DFT results

PtTaTe5 (Cmcm) (biaxially strained by -1.5% in the (010) plane) was studied in rev-vdW-DF2, where its atomic volume equals 27.5 A^3/atom.

lanthanum copper oxyselenide (LaCuOSe) (P4/nmm) was studied in r²SCAN+D4 (remark: without LO-TO splitting), where its ω_max(Γ) equals 446 cm^-1.

Within MACE-MPA-0 (machine-learned potential), copper cobalt tin sulfide (Cu2CoSnS4) (Fmm2) (-1% [010] uniaxial strain) is found to have a strain-induced change in total energy of 0.416 meV per atom and a stress along the uniaxial loading direction (positive for tension) of -0.672 GPa.

lithium cyanamide (Li2CN2) (I4/mmm) (biaxially strained by +0.5% in the (001) plane) was studied in LDA, where its hole effective mass (harmonic mean over directions) equals 1.044 m0, its strain-induced change in total energy equals -0.032 meV per atom and its half-trace of the in-plane stress tensor (compression negative) equals 0.364 GPa.

Within r²SCAN, Al4Ni5W (P4/mmm) (biaxially strained by +3% in the (001) plane) is found to have an a-axis lattice constant of 2.881 Å, a cell parameter along the c axis of 14.68 Å, a density ρ of 7.976 g/cm^3, an average nearest-neighbor distance ⟨d_NN⟩ of 2.488 Å, a shortest W–neighbor distance in the first coordination shell of 2.640 Å and a maximum first-shell bond length around tungsten of 2.881 Å.

Mo3Nb2Ti (Cmmm) was studied in r²SCAN, where its atomic volume equals 16.4 A^3/atom.

Al4Bi2SSe (I-4m2) was studied in r²SCAN, where its density ρ equals 5.905 g/cm^3, its average nearest-neighbor distance ⟨d_NN⟩ equals 2.634 Å, its a-axis lattice constant equals 5.684 Å, its cell parameter along the c axis equals 11.09 Å and its Al-site bond length averaged over the 6 nearest neighbours equals 2.824 Å.

Within LC-ωPBE, ordered Mg0.75Hg0.25S (P-43m) is found to have an atomic volume of 22.8 A^3/atom.

Experimentally, ScVO4 (I41/amd) has an optical gap of 3.49 eV (77 K, lowest band of the luminescence excitation spectrum). zircon-type ScVO4 (I41/amd) was studied in r²SCANh, where its calculated minimum vertical band gap equals 3.943 eV and its median optical transition energy equals 7.899 eV.

NbSe4Y (I41/a) was studied in PBEsol+DMFT, where its largest persistent d-electron local moment in the paramagnet equals 0.000 μB and its maximum short-time (τ = 0) d-shell moment equals 1.667 μB.

When unstrained Ir3Si2 (hexagonal, P63/mmc) is measured, the density is 15.22 g/cm³. Ir3Si2 (P-3m1) (-2% biaxial strain in the (0001) plane) was studied in r²SCAN, where its a-axis lattice constant equals 3.905 Å, its cell parameter along the c axis equals 5.314 Å, its density ρ equals 14.97 g/cm^3, its average nearest-neighbor distance ⟨d_NN⟩ equals 2.380 Å, its shortest Si–neighbor distance in the first coordination shell equals 2.346 Å and its maximum first-shell bond length around silicon equals 2.882 Å.

Hf5S2Se6Te2 (P3m1) was studied in v2-sregTM, where its DOS within ~0.4 eV of E_F equals 0.201 states/eV per atom.